| formula | symmetry | system | method | remark | result | expt. |
|---|---|---|---|---|---|---|
| copper indium phosphorus selenide | - | nanosheet | rVV10 | - | ionisation energy 5.08 eV | - |
| ordered Ge1.5Si1.5N4 | R3 | +0.75% [0001] uniaxial strain | MACE-MPA-0 (machine-learned potential) | - | atomic volume 10.8 Å3/atom | - |
| PdPtSTe | Pmm2 | - | SevenNet-0 (machine-learned potential) | - | formation energy from the elements -0.34 eV per atom | - |
| FeCoNi | Imm2 | -1% [100] uniaxial strain | DFT-PBEsol | - | magnetization M 1.57 Bohr magnetons per atom | unstrained Fe0.3333Co0.3333Ni0.3333 (alloy, Fm-3m): saturation moment per atom 1.7 μB (5 K, SQUID magnetometry) |
| full-Heusler Co2VSi | - | - | DFT (LDA) | - | electronic density of states near the Fermi level (within about 0.2 eV) 1.223 states/eV per atom; largest local magnetic moment (spin contribution) 0.729 Bohr magnetons | - |
| YSc2N3 | C2/m | - | SevenNet-l3i5 (machine-learned potential) | - | energy relative to the P2/m ordering -15.69 meV/atom | - |
| VCoNiSi3 | R3m | - | PET-OMat-S (machine-learned potential) | - | atomic volume 13.2 Å3/atom | - |
| MgHgS2 | R3m | +1.5% biaxial strain in the (0001) plane | DFT (LDA) | - | computed Eg^dir 0.669 eV | - |
| YBiAl2O6 | I-42m | - | SevenNet-l3i5 (machine-learned potential) | - | lowest ω_opt(Γ) (< 0 if imaginary) -150.9 1/cm | - |
| C15 CaPt2 | Fd-3m | - | DFT-PBEsol | - | electronic density of states near the Fermi level (within about 0.2 eV) 0.706 states/eV per atom | - |
| Fe7W | Im-3m | - | DFT-PBE | - | magnetization M 1.71 Bohr magnetons per atom | - |
| PbGeSiO6 | P2 | with the lattice vectors of SnGeSiO6 | r2SCAN0 | - | computed band gap 4.10 eV | - |
| sodium tetrafluoroantimonate(III) | R-3m | - | DFT (LDA) | doubtful | hole effective mass (harmonic mean over directions) 2.953 m0 | - |
| CsCl-type CoFe | - | biaxially strained by -2% in the (001) plane | DFT-PBE | - | electronic density of states near the Fermi level (within about 0.2 eV) 0.740 states/eV per atom; ⟨vF⟩ 3.748 10⁵ m/s; spin polarization P close to the Fermi level -58.22 %; largest local magnetic moment (spin contribution) 2.752 Bohr magnetons; energy difference ΔE with respect to the unstrained lattice 7.810 meV/atom; mean in-plane stress σ∥ (positive = tensile) -4.992 GPa | unstrained CoFe (Pm-3m): ordered moment 2.9 μB (for Fe) |
| Sc3In2AlN6 | P3m1 | - | revPBE | - | computed band gap 0.73 eV | - |
| ordered Mg0.25Cd0.125Zn0.625O | R3m | +1.5% (0001) biaxial strain, out-of-plane dimension fixed | DFT-PBE | - | average nearest-neighbour interatomic distance 2.017 Å; shortest center-to-vertex distance in the Mg coordination polyhedron 2.002 Å; largest Mg–ligand distance in the first coordination shell 2.038 Å | - |